Calculations on Cs2Rb3LiF6 [C2] with HSE06 yield a calculated smallest valence-to-conduction band gap at the same k-point of 6.772 eV.
With HISS, we obtain for CdSnO3 [Cmcm] (on the lattice of SrSnO3) a calculated smallest valence-to-conduction band gap at the same k-point of 2.985 eV. Experimentally, unstrained CdSnO3 (Pnma) has a band gap of 3.0 eV (powder).
Calculations on SrAl2C2 [P-3m1] (+2.4% biaxial strain in the (0001) plane) with Hartree-Fock yield a calculated smallest valence-to-conduction band gap at the same k-point of 8.191 eV.
With M06, we obtain for Mg2Al2S3Te2 [P-3m1] (-2.4% biaxial strain in the (0001) plane, other dimensions held) a calculated smallest valence-to-conduction band gap at the same k-point of 4.391 eV.
With evGW0@r2SCAN, we obtain for ordered BaCaSi0.5Ge0.5O4 [Pm] a calculated smallest valence-to-conduction band gap at the same k-point of 6.591 eV.
Calculations on BaMg2Bi2O8 [R-3] with r²SCAN yield a calculated smallest valence-to-conduction band gap at the same k-point of 1.329 eV.
With HSE12, we obtain for AlPO4 (aluminium orthophosphate) [Cmmm] a calculated smallest valence-to-conduction band gap at the same k-point of 5.896 eV.
With LDA, we obtain for sphalerite (zinc monosulfide) a calculated smallest valence-to-conduction band gap at the same k-point of 2.061 eV. When it is measured, the band gap is 3.84 eV (β, zincblende).